Calculated properties

Calculations on KMg2Cd2As3 [R-3m] with GGA-PBEsol (remark: without LO-TO splitting) yield a highest-frequency Γ mode without LO–TO splitting of 331 cm^-1.
Calculations on KRbI2O6 [Pm, monoclinic] with MS0 yield a volume of 18.3 Å^3/atom.
Calculations on Au2CrO2 [P-3m1, trigonal] (in the Ag2CrO2 lattice) with r2SCAN+rVV10 yield a degree of spin polarisation around E_F of 85.09 % and a max. atomic spin moment m_s of 2.415 μ_B.
With GGA-PBEsol, we obtain for Cs2CdS2 [Ibam, orthorhombic] (under biaxial strain of -0.8% in the (010) plane) a strain energy of 0.554 meV/atom and an average in-plane stress (tensile positive) of -0.334 GPa.
Calculations on Cl [P2_1/c, monoclinic] (under an applied pressure of 3 GPa) with r2SCAN+D3(BJ) yield a longest Cl–X distance (X = first-shell neighbor) of 2.018 Å and a volumetric strain of -16.85 %.
Calculations on HfGe2 [P6_222, hexagonal] (in the TaGe2 lattice) with r²SCAN yield a DOS near E_F (about ±0.2 eV) of 0.324 states/eV per atom.
With GGA-PBEsol, we obtain for CdGaAsS [R3m] a K_0 of 66 GPa.
In experiments on unstrained SiP (Cmc21), the band gap is 1.71 eV. With sX-LDA, we obtain for SiP [R-3m] (-2% biaxial strain in the (0001) plane) a theoretical electronic band gap of 0.71 eV.
Calculations on YPdIn [P-62m, hexagonal] with r²SCAN (remark: without LO-TO splitting) yield a highest-frequency Γ mode without LO–TO splitting of 169 cm^-1.
With r²SCAN, we obtain for Ca2Sn3PbTe6 [C2, monoclinic] a volume of 33.1 Å^3/atom.
Calculations on Rh4SbAs3Se4 [R3, rhombohedral] with GGA-PBEsol yield a harmonic mean of the directional hole effective masses of 0.339 m0, a Hill shear modulus of 83.69 GPa, an E_Hill of 210.7 GPa, a maximum phonon frequency at Γ (simulation cell) of 281.8 cm^-1, a mixing energy relative to RhSbSe and RhAsSe in the P213 structure of 19.69 meV/atom and a Poisson's ratio from the Hill-averaged bulk and shear moduli of 0.259.
With PET-OMAD-S (machine-learned potential), we obtain for CaAuAs [P-62m, hexagonal] a Debye temperature (elastic) of 241.0 K.